Benchmark for perovskite MnVO3

Curie-Weiss temperature. Calculations give -78 K with r2SCAN+U. Measurements give -154 K (for Mn, fitted between 120 and 200 K, from the magnetic susceptibility, on a polycrystal) and -250 K (MnVO3 II, orthorhombic distorted perovskite, Curie-Weiss fit above 100 K).